Calculations on MgHgS₂ in P3m1 (+2.25% uniaxial strain along [1-100], other dimensions held) with r²SCAN+D3(BJ) yield an E(ε) − E(0) of 3.157 meV per atom and a uniaxial stress (tension positive) of 1.865 GPa.
Calculations on ScCuSe₂ in P4̄2₁m with MACE-MPA-0 (machine-learned potential) yield a mean atomic volume of 20.4 Å^3/atom.
Calculations on InAsO₄ in Cmmm with DFT (LDA) yield a mean atomic volume of 10.7 Å^3/atom.
Calculations on Ag₂ZnPbS₄ in I4̄ with PBE0-1/3 yield a calculated min. direct gap of 2.134 eV.
With PET-OMat-S (machine-learned potential), we obtain for CuGaSeTe in Cc a formation energy of -0.37 eV per atom.
Calculations on MgHfAuZn in F-43m with hybrid DFT (HSE06) yield a formation energy of -0.37 eV per atom.
Calculations on SrHg₃Ga in I4mm with DFT-PBEsol yield a density of states within about 0.2 eV of the Fermi energy of 0.423 states/eV per atom.
Calculations on GeIBr₂ in C2/m (at 6 GPa) with HSE06+D3 yield an a of 6.419 Å, a lattice parameter b of 10.73 Å, a unit-cell parameter c of 7.060 Å, a density of 5.218 g/cm3, a ⟨d_NN⟩ of 2.317 Å and a minimum distance from I to its nearest neighbors of 2.455 Å.
With PBEsol+D3(BJ), we obtain for BaSeBr in Immm (remark: doubtful) a directional harmonic mean hole mass ⟨1/m_h*⟩⁻¹ of 1.965 m_0.
With DFT-PBEsol, we obtain for PbSi3Ge4 in R3m a lowest optical phonon frequency at Γ (imaginary shown as negative) of 31.24 cm-1.
With DFT (LDA), we obtain for B1 PbS (+3% uniaxial strain along [110], other dimensions held) (remark: without LO-TO splitting) a highest phonon wavenumber at q = 0 (without LO–TO splitting) of 92 cm-1. In experiments on unstrained PbS (Fm-3m), the highest zone-centre phonon is 65 cm⁻¹ (at 300 K).
Calculations on Ta5Cu in Cmmm with optB88-vdW yield a formation energy of 0.12 eV per atom.